Simulation summary

When Ba3Lu2S6 (space group I4/mmm) is calculated with DFT (r2SCAN), the average electron effective mass is 0.91 m_0.
When WB4 (space group P6_3/mmc) is calculated with DFT (r2SCAN), the ρph(300 K) in the ab plane is 29.73 μΩ cm, the phonon contribution to the c-axis resistivity at 300 K is 6.232 μΩ cm, the electron-phonon coupling constant λ is 0.203 and the electron MFP at 300 K is 28.02 nm.
We ran DFT-PBEsol on MgPbZnSe3 (space group P3m1) and found that its heat of formation is -0.67 eV atom⁻¹.
We ran hybrid DFT (HSE06) on AgCu2VSe4 (space group P-42m) and found that its heat of formation is -0.56 eV atom⁻¹.
When Hf4AlSnC2 (space group P-6m2) is calculated with PET-OMAD-S (machine-learned potential) (remark: without LO-TO splitting), the highest Γ-point phonon frequency is 596 cm⁻¹.
When beta-GaSe (space group P6_3/mmc) is calculated with r2SCAN+D3(BJ), the cell volume per atom is 24.6 A^3/atom. In the lab, it shows a volume of 24.13 Å³/atom (diffraction).
We ran DFT (LDA) on fluorite-type CoSi2 (space group Fm-3m) (+2% biaxial (001) strain at constant perpendicular cell length) and found that its electronic DOS in a window of about ±0.2 eV centered on the Fermi energy is 0.357 states/eV per atom, its Fermi-surface average of vF is 7.288 10⁵ m/s, its energy relative to the unstrained structure is 12.84 meV/atom and its average in-plane stress (tensile positive) is 7.771 GPa.
When FeCu4S4 (space group I-42m) (uniaxial [001] strain of +2%) is calculated with DFT (r2SCAN), the electronic DOS in a window of about ±0.2 eV centered on the Fermi energy is 0.331 states/eV per atom, the degree of spin polarisation around EF is 90.38 %, the largest on-site spin moment is 3.281 μB, the energy relative to the unstrained structure is 1.402 meV/atom and the longitudinal stress in uniaxial tension (+) or compression (−) is 1.314 GPa.
When ordered W0.5Mo0.5O3 (space group R3m) (under an applied pressure of 8 GPa) is calculated with DFT (r2SCAN) (remark: without LO-TO splitting), the highest Γ-point phonon frequency is 1112 cm⁻¹.
When Na3ScP2O8 (space group C2/m) is calculated with mTASK, the harmonic mean of the directional hole effective masses is 3.211 m_0.
We ran hybrid DFT (HSE06) on Sn3InN (space group Pm-3m) and found that its computed VBM–CBM gap is 0.00 eV.
We ran DFT-PBEsol on Sc3Os2Au (space group P4/mmm) and found that its cell volume per atom is 16.9 A^3/atom.